Calculated properties

| compound | symmetry | case | theory | remark | result | measured |
|---|---|---|---|---|---|---|
| CaCuOTe | Pmmm | - | MACE-MPA-0 (machine-learned potential) | without LO-TO splitting | ω_max(Γ) 345 cm⁻¹ | - |
| C | - | two-dimensional (2D) nanosheet, -1.6% in-plane biaxial strain | SCAN | doubtful | WF 4.08 eV | - |
| Ag5CuSn2 | Immm | +2.4% biaxial strain in (010), no Poisson relaxation | DFT (PBE) | - | calculated energy band gap 0.00 eV | - |
| AlInGa4P4As2 | Cm | +1% biaxial strain parallel to (100) | PBE+D4 | - | hole conductivity effective mass (directional harmonic mean) 0.185 m0 | - |
| K2SnAs2 | Ibam | - | DFT (PBEsol) | - | volume 33.3 Å^3/atom | - |
| Ti | Fm-3m | - | RPBE | - | volume 18.0 Å^3/atom | Ti (P63/mmc): volume = 17.66 Å³/atom (diffraction) |
| LaYAl2O6 | I-42m | +1.5% biaxial strain parallel to (001) | SevenNet-0 (machine-learned potential) | - | strain-induced change in total energy 4.253 meV atom⁻¹; average in-plane stress (tensile positive) 4.127 GPa | - |
| rock-salt TaC | - | - | DFT (r2SCAN) | - | volume 11.1 Å^3/atom | volume = 11.04 Å³/atom (diffraction) |
| MnFe7 | Cmmm | +0.5% biaxial strain parallel to (010) | SevenNet-l3i5 (machine-learned potential) | - | volume 11.4 Å^3/atom | - |
| Zn6SeS2Te3 | P31m | - | PET-OMat-S (machine-learned potential) | - | lowest zone-centre optic mode frequency (negative when imaginary) 45.45 cm⁻¹ | - |
| AuO2F6 | P-1 | at 1.5 GPa | rev-vdW-DF2 | - | volume 12.3 Å^3/atom | AuO2F6 (P-1) at ambient pressure: volume = 13.27 Å³/atom (diffraction) |
| Zn3SSe2 | Imm2 | - | DFT (PBE) | - | static k value 10.3 | - |
| Mg4As2S | P-6m2 | - | PET-OMat-S (machine-learned potential) | doubtful: the cell is unstable against strain in DFT | second-order elastic constant C11 65.36 GPa; second-order elastic constant C12 37.96 GPa; second-order elastic constant C13 21.78 GPa; second-order elastic constant C33 95.33 GPa; second-order elastic constant C44 -4.66 GPa | - |
| CdSn3O4 | Cm | - | rev-vdW-DF2 | - | crystal density 6.694 g cm⁻³; ⟨d_NN⟩ 2.160 Å; lattice parameter a 5.148 Å; b-axis length 4.570 Å; length of lattice vector c 11.40 Å; lattice parameter β (conventional cell) 99.86 deg | - |
| InGa2P3 | P3m1 | -2.4% biaxial strain parallel to (11-20) | GFN1-xTB (tight binding) | - | strain-induced change in total energy 12.03 meV atom⁻¹; average in-plane stress (tensile positive) -3.471 GPa | - |
| CaHF | F-43m | - | SevenNet-l3i5 (machine-learned potential) | - | volume 13.6 Å^3/atom | - |